Bi8In3Nb4MoO28 in P1 by DFT-r2SCAN (remark: the magnetic order is undecided) -> net magnetic moment μ 0.1 Bohr magnetons per atom
HfRhCu₂ in I4/mmm, tetragonal, (111)-oriented surface by DFT-r2SCAN -> surface energy per unit area 2.1 J m⁻²
LaNbSi in P4/nmm, tetragonal by DFT-r2SCAN -> mean formation energy of a set of vacancies 2.59 eV
Ti4CN in P21/c by DFT-r2SCAN -> elongation of the Wulff shape 1.07, flatness of the equilibrium crystal habit 1, weighted surface energy of the Wulff shape 2.628 J m⁻², E_f of a 5 nm nanoparticle -0.847 eV atom⁻¹, equilibrium morphology sphericity 0.95
Zr₂Ni₁₂P₇ in P6̄, hexagonal by DFT-r2SCAN -> net magnetic moment μ 0.0 Bohr magnetons per atom
ZrTi₂Co in Cmcm, orthorhombic by DFT-r2SCAN -> atomic volume 17 Å³ per atom
GaSiTe in R-3m by DFT-r2SCAN -> shear modulus G 18 GPa, Young's modulus 44 GPa
BiNi₂Te₂ in P6₃/mmc, hexagonal by r2SCAN+rVV10 -> density 8.87 g/cc, E_compound − E_competing phases 10 meV atom⁻¹, cohesion energy 3.65 eV atom⁻¹, Fermi-level density of states 0.54 per eV per atom
HgBeSe₂ in I4̄2d, tetragonal by DFT-HSE06 -> calculated smallest direct gap 1.86 eV, calculated band gap with SOC 1.76 eV
Zn3SeS2 in Cc by r2SCAN+rVV10 -> calculated band gap 2.4 eV
wolframite InTaO₄ in P2/c, monoclinic, (010)-oriented surface by HSE06, as a correction to r2SCAN -> E_vac − EC (HSE06) 2.68 eV, E_vac − E_VBM (HSE06) 7.99 eV
LiIn in Fd-3m, (331) surface by DFT-PBEsol -> work function Φ 3.8 eV
Y₅SnTe₄ in I4/m, tetragonal by DFT-r2SCAN -> net magnetic moment μ 0.0 Bohr magnetons per atom
NaInBr₄ in P2₁2₁2₁, orthorhombic by DFT-r2SCAN -> calculated band gap 3.3 eV
CaV(PO₄)₂ in C2/m, monoclinic by r2SCAN+U -> E_form -2.8 eV atom⁻¹
SmIr₃B₂ in P6/mmm, hexagonal by DFT-r2SCAN -> shear modulus G 126 GPa, Young's modulus 324 GPa
Hg₄SiSe₆ in Cc, monoclinic by r2SCAN+rVV10 -> atomic volume 26 Å³ per atom [expt.: volume 25.87 Å³/atom (diffraction)]
Sc3PbC in Pm-3m, (310) surface by DFT-r2SCAN -> surface energy per unit area 1.6 J m⁻²
Cu₂ZnSiSeS₃ in Cm, monoclinic by DFT-r2SCAN -> shear modulus G 36 GPa, Young's modulus 96 GPa
Fe2Co5Si in Pbam, (031) surface by DFT-r2SCAN -> surface energy per unit area 2.4 J m⁻²
Zn₈Ga₁₅ZrO₃₂ in R3̄m, rhombohedral by DFT-PBEsol -> E_form -1.9 eV atom⁻¹
Ag3AsSe4 in P-43m by DFT-r2SCAN -> E_form -0.1 eV atom⁻¹
HoPtIn in P6̄2m, hexagonal, neutral holmium vacancy (VHo), Ho-rich conditions by DFT-r2SCAN -> defect formation energy 3.6 eV
CdIn4As4Se in R3m, interstitial Be by a hydrogen-like model (on r2SCAN+rVV10's band mass) (remark: a hydrogen-like estimate) -> donor ionization energy ΔED from the conduction band edge 0.00 eV, depth ΔE of the deepest defect level from the closer of Ec and Ev 0.02 eV
Nb2PdSn in Fm-3m by DFT-r2SCAN -> E_form 0.0 eV atom⁻¹
KSCN in Pbcm, orthorhombic by r2SCAN+rVV10 -> bulk modulus B0 22 GPa
Ba₂Nb₅O₉ in P4/mmm, tetragonal by r2SCAN+rVV10 -> E_form -2.9 eV atom⁻¹
Y₂₇BN₂₆ in Fm3̄m, cubic, without spin polarization by r2SCANh -> calculated band gap 0.0 eV
NbSe₅ in Cmcm, orthorhombic by r2SCAN+D4 -> E_form -0.5 eV atom⁻¹
BaIn₂Al₂ in I4/mmm, tetragonal by r2SCAN+rVV10 -> E_form -0.4 eV atom⁻¹
GeTeS in P21/c by DFT-HSE06 -> calculated band gap 1.9 eV
CeTi2O5 in Pmmn by DFT-HSE06 -> density 4.83 g/cc, E_compound − E_competing phases 29 meV atom⁻¹